Fe2Al (I4/mmm), (100) surface, 5.7 Å film / r2SCAN / WF: 3.75 eV
TaNb10 (C2/m), (110) surface, 9.6 Å film / HSE06 / WF: 3.49 eV
ScAuAg (P4/nmm), (100) surface, 5.3 Å film / HSE06 / WF: 3.83 eV
NiCuIn4, (101) surface slab, ≈7-Å-thick layer, film plane {111} in the underlying cubic frame, outermost In exchanged for Au / r2SCAN / WF: 4.80 eV
Ti4InGeC2(11-20) slab (P-6m2), 7.7-Å-thick slab / HSE06 / WF: 3.37 eV
Y3Sc2 (R-3m), (11-20) surface, 3.4 Å film / HSE06 / WF: 3.01 eV
Sc6Ru5Co (Immm), (001) surface, 6.7 Å film / PBEsol / WF: 4.34 eV
CaInAs (P4/nmm), (110) surface, 11.7 Å film / r2SCAN+SOC / WF: 4.26 eV
ZrNiGe(11-20) slab (P63mc), 6.1-Å-thick slab / TASK / WF: 3.88 eV
hcp Sn (P63/mmc), (11-20) surface, 6.7 Å film / r2SCAN / WF: 4.14 eV [measured: Sn (A5, I41/amd): work function 4.31 eV (photoelectric)]
YTe2 (P4/nmm), (100) surface, 19.7 Å film / WC / WF: 5.24 eV
Bi2AsTe (R-3m), (10-10) surface, 6.5 Å film / r2SCAN / WF: 4.41 eV
HfZrBi (Pnma), (100) surface, 11.2 Å film / r2SCAN / WF: 3.17 eV
SrLaPt2As2(11-20) slab (P-3m1), 6.4-Å-thick slab / BEEF-vdW / WF: 4.09 eV
Nb8V2Mo, (100) surface slab, approximately 8 Å thick, indexed in the unit cell of the ordered structure / HSE06 / WF: 4.01 eV
MgPd2As, (001) film, about 8 Å thick (on the ordered crystal's own axes) / LDA / WF: 4.78 eV
ordered Sn0.5Ge0.5S0.5Se0.5(100) slab (Pmmn), 6.0-Å-thick slab / HISS (remark: doubtful) / WF: 4.27 eV
ZrTiSi, (001) surface slab, film thickness ~7 Å, plane indexed on the ordered lattice, V replacing the outermost Zr atoms / PBEsol / WF: 4.38 eV
Sc3Hf2NbN6 (C2/m), (010) surface, 9.4 Å film / PBEsol / WF: 2.94 eV
FePt2Ni2(11-20) slab (R3m), 9.3-Å-thick slab / r2SCAN+rVV10 / WF: 4.71 eV
double perovskite Y2CoMnO6(010) slab, 8.3-Å-thick slab / HSE12s (remark: doubtful: this k-mesh is coarse for a metal) / WF: 5.70 eV
ordered Ta0.5Nb0.5C(101) slab (I41/amd), 4.0-Å-thick slab / r2SCAN+SOC / WF: 3.25 eV
HfNb2Ga2(100) slab (P4/mbm), 17.5-Å-thick slab / r2SCAN / WF: 3.95 eV
YAuSi(001) slab (Pnma), 15.4-Å-thick slab / optB88-vdW / WF: 3.42 eV
gold(100) slab (C2/m), 8.9-Å-thick slab / PBEsol / WF: 5.25 eV [measured: Au (Fm-3m): work function 5.22 eV ((100) face)]
Ni2AgAl3(110) slab (P4/mmm), 6.1-Å-thick slab / r2SCAN+rVV10 / WF: 4.74 eV
Pd2Te3(11-20) slab (R-3m), 6.0-Å-thick slab / HSE06 / WF: 4.90 eV
ZnSnSbBi, (11-20) film, about 9 Å thick (on the ordered crystal's own axes) / BEEF-vdW / WF: 4.52 eV
Co3CuAl4(110) slab (P4/mmm), 6.0-Å-thick slab / LDA / WF: 4.93 eV
YZnNiGe2(100) slab (I-4m2), 4.0-Å-thick slab / HSE06 (remark: doubtful) / WF: 4.09 eV
RuPtNi3Al5(110) slab (P4mm), 8.4-Å-thick slab / vdW-DF2 / WF: 4.98 eV
HfAgGe2(101) slab (P4/nmm), 10.7-Å-thick slab / v2-sregTM / WF: 4.88 eV